{"compound": "Zr₂TiGeO₈", "space_group": "Cm, #8", "system": "+3% biaxial strain in the (100) plane", "method": "TPSS", "mean electron mass [electron masses]": 1.30}
{"compound": "TaPBr", "space_group": "P-3m1", "method": "PBE+D3(BJ)", "density of states within about 0.4 eV of the Fermi level [states/eV per atom]": 0.432}
{"compound": "nickel(II) orthosilicate", "space_group": "Fd-3m, #227", "system": "spins alternating (001) planes", "method": "PBE+U", "largest spin moment on one atom [μB]": 1.720, "observed": "Ni2SiO4 (Pnma): ordered moment = 2.03 μB (for Ni, 2 K, neutron powder diffraction)"}
{"compound": "MoNb₂CN₂", "space_group": "P-6m2, #187", "method": "MACE-MPA-0 (machine-learned potential)", "energy of formation [eV per atom]": -0.6}
{"compound": "ZrRuC", "space_group": "P-62m, #189", "method": "BLYP", "density of states within about 0.2 eV of the Fermi level [states/eV per atom]": 0.511, "shear modulus (Hill average) [GPa]": 101.1, "Young's modulus (Hill average) [GPa]": 262.9, "elastic constant C11 [GPa]": 344.7, "elastic constant C12 [GPa]": 151.9, "elastic constant C13 [GPa]": 156.4}
{"compound": "MnNiF₄", "space_group": "Cmmm, #65", "method": "PBE+U", "remark": "doubtful", "hole mass (harmonic mean over directions) [m_e]": 3.247}
{"compound": "Ca₂TiGeN₄", "space_group": "I-4, #82", "system": "-2% biaxial strain in the (001) plane", "method": "DFT-PBEsol", "energy relative to the unstrained cell [meV/atom]": 3.688, "mean in-plane stress, positive in tension [GPa]": -1.935}
{"compound": "Y₂Sc₂AlN₅", "space_group": "I4/mmm, #139", "method": "PET-OMAD-S (machine-learned potential)", "energy of formation [eV per atom]": -1.7}
{"compound": "trititanium aluminide", "space_group": "P6₃/mmc, #194", "system": "-0.75% biaxial strain in the (0001) plane", "method": "DFT-PBEsol", "remark": "without LO-TO splitting", "top optical phonon [cm⁻¹]": 331}
{"compound": "Hf₄TiSnSi₂O₁₆", "space_group": "P-4m2, #115", "method": "DFT (LDA)", "lattice constant a [Å]": 6.616, "lattice constant c [Å]": 6.222, "density [g/cm³]": 7.272, "mean distance to the nearest neighbour [Å]": 1.797}
{"compound": "Ag₂Cu₃Al₃", "space_group": "C2/m, #12", "system": "at 4 GPa", "method": "DFT-r2SCAN", "density of states within about 0.2 eV of the Fermi level [states/eV per atom]": 0.213}
{"compound": "cubic SrHfO3", "space_group": "Pm-3m", "method": "WC", "theoretical smallest direct gap [eV]": 3.901, "observed": "SrHfO3 (Pnma): band gap = 6.1 eV (film, spectroscopic ellipsometry)"}
{"compound": "KYAg8", "space_group": "C2/m", "system": "-3% biaxial strain in the (001) plane", "method": "DFT-PBE", "density of states within about 0.2 eV of the Fermi level [states/eV per atom]": 0.359, "mean in-plane stress, positive in tension [GPa]": -0.935}
{"compound": "aluminium tantalate", "space_group": "Cmmm, #65", "method": "DFT (LDA)", "remark": "doubtful: it includes the strain energy of another functional's geometry", "energy of formation [eV per atom]": -3.3}
{"compound": "Heusler LiAg₂Sn", "space_group": "Fm-3m, #225", "method": "DFT-PBE", "volume [Å³ per atom]": 19, "observed": "volume = 17.90 Å³/atom (293 K, diffraction)"}
{"compound": "Mn3Ru3In2C2", "space_group": "P4mm", "system": "+3.6% shear strain between [001] and [110]", "method": "DFT-PBE", "net moment [μB per atom]": 0.8}
{"compound": "Hf4CN3", "space_group": "Cmmm", "system": "+3% biaxial strain in the (100) plane", "method": "DFT (LDA)", "theoretical band gap [eV]": 0.0}
{"compound": "SrC₂N₂S₂", "space_group": "C2/c, #15", "system": "-1.6% uniaxial strain along [010]", "method": "LAK", "theoretical smallest direct gap [eV]": 4.295}
{"compound": "Ce2TiAlO6", "space_group": "P4/mmm", "method": "SevenNet-l3i5 (machine-learned potential)", "bulk modulus [GPa]": 184}
{"compound": "Na₃AlCSe", "space_group": "Ima2, #46", "system": "-1% biaxial strain in the (001) plane", "method": "MACE-MPA-0 (machine-learned potential)", "volume [Å³ per atom]": 20}
{"compound": "vanadium disulfide", "system": "ultrathin sheet", "method": "PET-OMat-S (machine-learned potential)", "mean in-plane Young's modulus of the sheet [N/m]": 83.87}
{"compound": "Fe2PtNi", "space_group": "Pmmm", "system": "+4.5% biaxial strain in the (010) plane", "method": "DFT-PBEsol", "lattice constant a [Å]": 2.727, "lattice constant b [Å]": 3.429, "lattice constant c [Å]": 5.380, "density [g/cm³]": 12.07, "mean distance to the nearest neighbour [Å]": 2.510, "shortest distance from Pt to its first shell of neighbours [Å]": 2.635}
{"compound": "Sc₂BaSnO₆", "space_group": "R3, #146", "method": "MACE-MPA-0 (machine-learned potential)", "bulk modulus [GPa]": 125}
{"compound": "InGa4AlAs6", "space_group": "P3m1", "method": "DFT-PBEsol", "lattice constant a [Å]": 4.039, "lattice constant c [Å]": 20.04, "density [g/cm³]": 5.104, "mean distance to the nearest neighbour [Å]": 2.469, "shortest distance from As to its first shell of neighbours [Å]": 2.451, "longest distance from As to its first shell of neighbours [Å]": 2.628}
{"compound": "W₂Se₃S", "system": "ultrathin sheet", "method": "DFT-PBE", "remark": "without LO-TO splitting", "top optical phonon [cm⁻¹]": 382}
{"compound": "ScZnAlO4", "space_group": "R3m", "system": "+2% biaxial strain in the (0001) plane, other dimensions held", "method": "PET-OMAD-S (machine-learned potential)", "lowest optical phonon at the zone centre (negative if imaginary) [cm⁻¹]": 107.2}
{"compound": "NbZr₃N₄", "space_group": "Cmmm, #65", "system": "+2.25% shear strain between [001] and [100]", "method": "PET-OMAD-S (machine-learned potential)", "energy relative to the unstrained cell [meV/atom]": 3.993, "shear stress [GPa]": 4.976}
{"compound": "ZrWSn₂S₄", "space_group": "P-6m2, #187", "system": "+0.75% biaxial strain in the (0001) plane", "method": "rev-vdW-DF2", "density of states within about 0.2 eV of the Fermi level [states/eV per atom]": 0.321, "energy relative to the unstrained cell [meV/atom]": 1.192, "mean in-plane stress, positive in tension [GPa]": 1.278}
{"compound": "TbH2", "space_group": "Fm-3m", "system": "-0.75% biaxial strain in the (111) plane", "method": "DFT-PBEsol", "remark": "not the ground state", "net moment [μB per atom]": 2.0}
{"compound": "Hf₂VCN₂", "space_group": "Imm2, #44", "system": "-1.5% biaxial strain in the (010) plane", "method": "DFT-r2SCAN", "remark": "not the ground state; doubtful", "volume [Å³ per atom]": 11}
{"compound": "GeSi₅N₈", "space_group": "I-4, #82", "system": "-0.8% biaxial strain in the (001) plane", "method": "GFN1-xTB (tight binding)", "remark": "doubtful", "hole mass (harmonic mean over directions) [m_e]": 2.236}
{"compound": "Ir3Ni5Ge2Si6", "space_group": "Pm", "system": "+1% biaxial strain in the (001) plane", "method": "DFT-PBE", "density of states within about 0.4 eV of the Fermi level [states/eV per atom]": 0.310, "energy relative to the unstrained cell [meV/atom]": 2.138, "mean in-plane stress, positive in tension [GPa]": 2.507}